TPSS gives Ti2W3 (#166) a computed bandgap energy of 0.00 eV.

HSEsol predicts that In3GaAsSb3 (#6) has a computed bandgap energy of 0.00 eV.

WC gives LiSrAs (#194) a computed bandgap energy of 1.10 eV.

MGGAC gives Hf2GeC (#123) a computed bandgap energy of 0.00 eV.

vdW-DF3-opt2 predicts that NaIO3 (#160) has a computed bandgap energy of 1.86 eV.

HSE predicts that TaRh (#51) has a computed bandgap energy of 0.00 eV. Experimentally, TaRh (phase not stated) has a band gap of 0 eV (a metal, no gap).

HSE predicts that MnS2 (#166) (remark: doubtful) has a computed bandgap energy of 0.30 eV. When MnS2 (Pa-3) is measured, the band gap is 2.0 eV (approximate value quoted from Zhou et al.).

HSE predicts that Ta2ZrSi6 (#21) has a computed bandgap energy of 0.00 eV.